First-principles data

TiNbO3N (P-1, triclinic) was studied in r2SCAN, of the electrons alone, at long wavelengths, where its n equals 2.854 and its n_max − n_min equals 0.252.

B1 AgBr was studied in HSE06+D3, where its atomic volume equals 23 Å3/atom. When AgBr (Fm-3m) is measured, the volume is 24.04 Å³/atom (diffraction).

Within r2SCAN meta-GGA, Ra7BaPt (I4mm) is found to have a density of 5.45 g/cm3, a decomposition energy ΔE_d (compound minus competing phases) of 32 meV per atom, an E_coh of 2.21 eV atom⁻¹ and a density of states at the Fermi level of 0.74 per eV per atom.

Within r2SCAN+rVV10, Nb4Tc3Pd (Im-3m, cubic) is found to have an atomic volume of 16 Å3/atom.

NiCuZn (I4mm, tetragonal) was studied in r2SCAN meta-GGA, where its atomic volume equals 12 Å3/atom.

Zn3(BO3)2 (Pnnm) was studied in r2SCAN meta-GGA, where its density equals 5.00 g/cm3, its decomposition energy ΔE_d (compound minus competing phases) equals 63 meV per atom and its E_coh equals 5.12 eV atom⁻¹.

Within a calculation of effective masses (r2SCAN on HSE06+D3's structure, without spin-orbit coupling), wurtzite InP (P63mc, hexagonal) is found to have an avg. m_h* of 0.69 m0, a conduction-band density of states effective mass of 0.10 m0, a smallest principal value of the conduction-band effective mass tensor of 0.09 m0, an electron effective mass in the heaviest direction of 0.11 m0, an energy of the next band above the CBM at the same k-point, relative to the CBM of 0.30 eV and a valence-band DOS effective mass of 1.08 m0. Experimentally, InP (P63mc) has a hole mass of 0.81 m_e (nanostructure, along c, magneto-photoluminescence up to 29 T) and an electron mass of 0.078 m_e (nanostructure, along c, magneto-photoluminescence up to 29 T).

Within r2SCAN meta-GGA, Sr3UO6 (P21/c, monoclinic) (temperature: 300) is found to have a four-phonon contribution to the total scattering rate of heat-carrying phonons at room temperature (BTE, r2SCAN) of 26 % and a phonon mean free path at 50% cumulative lattice thermal conductivity at room temperature (BTE, r2SCAN) of 8.9 nm.